Formula, Space group, Functional, Remark, Result, experimental value
CoB, #62, revPBE+D3, -, a-axis length 5.079 Å; length of lattice vector b 3.029 Å; unit-cell edge length c 3.878 Å, "a = 5.247, b = 3.045, c = 3.954 Å (Guinier powder XRD, on the paper's own axes)"
Cs2HgSn3S8, #19, rVV10, -, a-axis length 7.726 Å; length of lattice vector b 12.128 Å; unit-cell edge length c 18.226 Å, "a = 7.667, b = 12.341, c = 17.901 Å (293 K, diffraction, on the paper's own axes)"
α-SrSiO3, -, r²SCAN+rVV10, -, a-axis length 12.280 Å; length of lattice vector b 7.114 Å; unit-cell edge length c 10.868 Å; beta 111.55 deg, "a = 12.305, b = 7.129, c = 10.861 Å (single crystal, single-crystal diffraction, on the paper's own axes)"
CsCl-type ScRu, -, HSE06+D3, -, a-axis length 3.135 Å, a = 3.203 Å (CsCl type)
rock-salt AgF, Fm-3m, rev-vdW-DF2, -, a-axis length 4.953 Å, a = 4.92 Å (cF8)
pyrite-type PtSb2, Pa-3, r²SCAN+D4, -, a-axis length 6.481 Å, a = 6.44 Å (pyrite type)
cubic SrCl2, -, GGA-PBE, -, a-axis length 7.036 Å, a = 6.994 Å (cubic)
cubic diamond (C), -, BLYP, -, a-axis length 3.597 Å, "a = 3.567 Å (diamond, 298 K, recovered after high-pressure laser heating, powder XRD)"
NaBO2, #167, MS2, -, a-axis length 11.840 Å; unit-cell edge length c 6.361 Å, "a = 11.94, c = 6.49 Å"
palmierite-type Ba3V2O8, -, r²SCANh, -, a-axis length 5.780 Å; unit-cell edge length c 21.299 Å, "a = 5.78, c = 21.34 Å (single crystal, 298 K)"
CaFe4Sb12 skutterudite, -, optB88-vdW, -, a-axis length 9.214 Å, a = 9.156 Å (powder X-ray diffraction)
Pb2V2O5(SeO3)2, #2, RPBE, it relaxed far from the starting structure, a-axis length 8.964 Å; length of lattice vector b 7.680 Å; unit-cell edge length c 10.919 Å; α 91.49 deg; beta 98.99 deg; γ 102.81 deg, -
YbAgGe, #189, B3LYP, -, a-axis length 7.310 Å; unit-cell edge length c 4.420 Å, "a = 7.05, c = 4.14 Å (hexagonal ZrNiAl-type, 300 K, diffraction)"
Ca4LaO(BO3)3, #8, BLYP, -, a-axis length 8.276 Å; length of lattice vector b 16.382 Å; unit-cell edge length c 3.681 Å; beta 101.39 deg, "a = 8.168, b = 16.081, c = 3.63 Å (X-ray diffraction, on the paper's own axes)"
C15 LaRh2, #227, vdW-DF2, -, a-axis length 7.944 Å, a = 7.64 Å (C15 Cu2Mg type)
ZnAl2O4 spinel, #227, revTPSS, -, a-axis length 8.122 Å, "a = 8.085 Å (gahnite, spinel, 299 K, X-ray diffraction)"
NaSb, P21/c, r²SCAN+D4, -, a-axis length 6.746 Å; length of lattice vector b 6.312 Å; unit-cell edge length c 12.401 Å; beta 117.06 deg, "a = 6.8, b = 6.34, c = 12.48 Å (experimental cell quoted from Crystal Structures 1, on the paper's own axes)"
demicheleite-(I) (BiSI), Pnma, r²SCAN+D3, -, a-axis length 8.610 Å; length of lattice vector b 4.174 Å; unit-cell edge length c 10.370 Å, "a = 8.516, b = 4.176, c = 10.264 Å (powder, 300 K, synchrotron XRD, on the paper's own axes)"
epsilon-TeI4, -, GGA-PBEsol, -, a-axis length 16.800 Å; unit-cell edge length c 11.666 Å, "a = 16.12, c = 11.2 Å (tetragonal, X-ray diffraction)"
ZrCl4, #13, B3LYP, it relaxed far from the starting structure, a-axis length 10.008 Å; length of lattice vector b 11.791 Å; unit-cell edge length c 6.430 Å; beta 99.40 deg, "a = 6.361, b = 7.407, c = 6.256 Å (X-ray diffraction, on the paper's own axes)"
Cr23C6, Fm-3m, rev-vdW-DF2, -, a-axis length 10.495 Å, a = 10.66 Å (face-centred cubic)
Cr2GaC, #194, r²SCAN0, -, a-axis length 2.986 Å; unit-cell edge length c 13.023 Å, "a = 2.88, c = 12.61 Å"
KF, #225, BLYP, -, a-axis length 5.460 Å, a = 5.347 Å (298 K)
scheelite-type BaMoO4, -, r²SCAN, -, a-axis length 5.615 Å; unit-cell edge length c 12.761 Å, "a = 5.56, c = 12.76 Å (scheelite)"